{"formula": "RuW", "sg": "Pm-3m", "case": "on the lattice of TiRu", "xc": "SCAN", "net spin moment [μB/atom]": 0.39}
{"formula": "GaPbAg2La4", "sg": "R-3m", "xc": "PET-OMat-S (machine-learned potential)", "remark": "without LO-TO splitting", "maximum zone-center phonon frequency (no LO-TO splitting) [cm⁻¹]": 119}
{"formula": "ordered Nb0.8Ta0.2C", "sg": "I4/m", "xc": "PET-OMAD-S (machine-learned potential)", "formation energy from the elements [eV per atom]": -0.64}
{"formula": "ordered Nb2MoSi1.5Ge0.5", "sg": "Immm", "xc": "PET-OMat-S (machine-learned potential)", "incompressibility [GPa]": 194}
{"formula": "HfAl2BaO6", "sg": "R32", "xc": "QSGW", "theoretical minimum direct band gap [eV]": 5.607}
{"formula": "SnReMo2S8", "sg": "Pmm2", "case": "Pmm2 order with 0% unlike pairs", "xc": "HSE06+D3(BJ)", "density of electronic states g(E) within roughly 0.4 eV on either side of the Fermi level [states/eV per atom]": 0.056}
{"formula": "Sn3SSe5", "sg": "Cm", "xc": "HSE06", "theoretical VBM–CBM gap [eV]": 1.39, "measured": "Sn3SSe5 (alloy, P-3m1): optical gap = 1.41 eV (300 K, piezoreflectance)"}
{"formula": "C4H16Cl4FeN2", "sg": "P2_1/c", "case": "at 2 GPa", "xc": "SevenNet-l3i5+D3(BJ) (machine-learned potential)", "remark": "without LO-TO splitting", "maximum zone-center phonon frequency (no LO-TO splitting) [cm⁻¹]": 3212}
{"formula": "Sc2YAs3", "sg": "I4/mmm", "xc": "PBEsol", "minimum optical phonon frequency ω_min at the Γ point (imaginary modes negative) [cm⁻¹]": 83.53}
{"formula": "Sr2GaP2O8F2", "sg": "P21/c", "case": "+1.5% biaxial strain in the (001) plane", "xc": "r2SCAN", "minimum optical phonon frequency ω_min at the Γ point (imaginary modes negative) [cm⁻¹]": 60.00}
{"formula": "1T-TaTe2", "sg": "P-3m1", "xc": "BEEF-vdW", "incompressibility [GPa]": 26}
{"formula": "ordered In0.75Ga0.25N", "sg": "I-42m", "xc": "HSE06", "theoretical minimum direct band gap [eV]": 0.991}